Computed values

We ran r2SCAN on Ca$_{2}$Co in I4/mmm, tetragonal and found that its Co 3d electron count per atom (filled states) is 8.0 and its occupied Co 3d band center relative to the Fermi level is -1.33 eV. When La6RuRh2Pt in R3 is calculated with r2SCAN, the optical reflectivity R at 450 nm is 50 %, the optical reflectivity R at 550 nm is 50 %, the optical reflectivity R at 633 nm is 50 % and the optical reflectivity R at 650 nm is 51 %. When Ag$_{2}$AlSc$_{3}$ in Cmmm, orthorhombic is calculated with r2SCAN, the interband contribution to ε$_{2}$ at 3 eV is 9.3 and the interband contribution to ε$_{2}$ at 5 eV is 7.8. When Cs3MnCl5 in I4/mcm is calculated with r2SCAN+U+rVV10, the net magnetic moment μ is 0.0 μ_B/atom. When wurtz-stannite AgCd$_{2}$GaS$_{4}$ is calculated with r2SCAN, the average Bader charge of Ag is 0.43 e, the average Bader charge of Cd is 0.95 e, the average Bader charge of Ga is 1.34 e and the average Bader charge of S is -0.92 e. When Au$_{3}$Ca$_{3}$Zn$_{8}$ in Immm, orthorhombic is calculated with r2SCAN, the atomic volume is 19 A^3/atom. When high carnegieite (AlNaO$_{4}$Si) is calculated with r2SCAN, the atomic volume is 14 A^3/atom. Experimentally, it has a volume of 14.30 Å³/atom (diffraction). We ran r2SCAN on Ca$_{5}$Ge$_{3}$ in I4/mcm, tetragonal and found that its atomic volume is 27 A^3/atom. In experiments on it, the volume is 27.69 Å³/atom (diffraction). When Ag$_{3}$Br$_{2}$F$_{6}$Ni in C2/m, monoclinic is calculated with r2SCAN+U, the Ni-site V$_{zz}$ is 5.95 ×10²¹ V/m², the nickel electric field gradient (EFG) asymmetry parameter is 0.15, the Ni quadrupolar coupling constant C$_{Q}$ (absolute value) is 23.3 MHz, the highest zero-field quadrupole resonance frequency of the Ni nuclei is 11.7 MHz, the Br-site V$_{zz}$ is -29.1 ×10²¹ V/m² and the bromine electric field gradient (EFG) asymmetry parameter is 0.79. When C$_{18}$H$_{6}$Br$_{2}$Cl$_{6}$N in P-1, triclinic is calculated with r2SCAN+rVV10, the mean Bader basin volume V$_{Bader}$ of C is 9.7 Å^3, the mean Bader basin volume V$_{Bader}$ of H is 6.3 Å^3, the mean Bader basin volume V$_{Bader}$ of N is 16.2 Å^3, the mean Bader basin volume V$_{Bader}$ of Br is 35.6 Å^3 and the mean Bader basin volume V$_{Bader}$ of Cl is 30.1 Å^3. When AlAu$_{4}$YZn$_{2}$ in R-3m, rhombohedral is calculated with r2SCAN, the Y 4d electron count per atom (filled states) is 2.3, the occupied Y 4d band center relative to the Fermi level is -2.54 eV, the Au 5d electron count per atom (filled states) is 9.7, the occupied Au 5d band center relative to the Fermi level is -5.23 eV, the Zn 3d electron count per atom (filled states) is 10 and the occupied Zn 3d band center relative to the Fermi level is -7.70 eV. When Bi$_{9}$I$_{2}$ in P2$_{1}$/m, monoclinic is calculated with r2SCAN+rVV10, the average Bader charge of Bi is 0.11 e and the average Bader charge of I is -0.50 e. When BeGeO$_{4}$Pb in Cm, monoclinic is calculated with r2SCAN, the Pb-site V$_{zz}$ is -22.9 ×10²¹ V/m², the lead electric field gradient (EFG) asymmetry parameter is 0.24, the Be-site V$_{zz}$ is -0.125 ×10²¹ V/m², the beryllium electric field gradient (EFG) asymmetry parameter is 0.77, the Be quadrupolar coupling constant C$_{Q}$ (absolute value) is 0.159 MHz and the highest zero-field quadrupole resonance frequency of the Be nuclei is 0.087 MHz. When Co$_{5}$Mn$_{3}$O$_{16}$ in Cm, monoclinic is calculated with HSE06, the calculated VBM–CBM gap is 2.1 eV. We ran r2SCAN + spin-orbit coupling on rock-salt MgSe in Fm-3m, cubic and found that its valence-band split-off energy is 0.41 eV, its spin splitting ΔE$_{VB}$ is 0.00 meV, its valence-band spin-splitting constant is 0.00 eV Å, its conduction-electron spin splitting is 0.00 meV and its k-linear conduction-band spin-splitting coefficient is 0.00 eV Å. We ran r2SCAN on MgMoRh$_{6}$ in P4/mmm, tetragonal and found that its g(E$_{F}$) is 1.03 per eV per atom. When B$_{6}$Mo$_{2}$V$_{3}$ in Cmmm, orthorhombic is calculated with r2SCAN, the mean Bader basin volume V$_{Bader}$ of V is 8.5 Å^3, the mean Bader basin volume V$_{Bader}$ of Mo is 12.9 Å^3 and the mean Bader basin volume V$_{Bader}$ of B is 8.2 Å^3. When C30H2F20O4Pt in P-1 is calculated with r2SCAN+rVV10, the mean Bader basin volume V$_{Bader}$ of Pt is 18.8 Å^3, the mean Bader basin volume V$_{Bader}$ of H is 5.6 Å^3, the mean Bader basin volume V$_{Bader}$ of C is 7.9 Å^3, the mean Bader basin volume V$_{Bader}$ of O is 13.1 Å^3 and the mean Bader basin volume V$_{Bader}$ of F is 15.2 Å^3. When La$_{4}$N$_{10}$W$_{3}$ in I4/mmm, tetragonal is calculated with HSE06, the calculated VBM–CBM gap is 0.0 eV. When C$_{6}$H$_{12}$MnO$_{14}$P$_{2}$ in P-1, triclinic is calculated with r2SCAN+U+rVV10, the mean local plus induced spin moment per Mn atom is 5 μB. When CoIrNi$_{2}$Rh in P2$_{1}$/m, monoclinic is calculated with r2SCAN, the DOS at E$_{F}$ with SOC is 1.07 per eV per atom and the cohesive energy per atom with spin-orbit coupling (SOC) is 5.06 eV atom⁻¹. We ran r2SCAN+rVV10 on Ba5YS6 in C2/m and found that its average Bader charge of Ba is 1.38 e, its average Bader charge of Y is 2.00 e and its average Bader charge of S is -1.49 e. We ran r2SCAN+rVV10 on BaRh$_{2}$Si$_{2}$Sr in P4mm, tetragonal and found that its optical reflectivity R at 450 nm is 30 %, its optical reflectivity R at 550 nm is 41 %, its optical reflectivity R at 633 nm is 43 % and its optical reflectivity R at 650 nm is 45 %. When GdRb$_{2}$Se$_{4}$Y in P-3m1, trigonal is calculated with r2SCAN+rVV10, the mean Bader basin volume V$_{Bader}$ of Rb is 28.2 Å^3, the mean Bader basin volume V$_{Bader}$ of Gd is 17.6 Å^3, the mean Bader basin volume V$_{Bader}$ of Y is 15.4 Å^3 and the mean Bader basin volume V$_{Bader}$ of Se is 38.3 Å^3.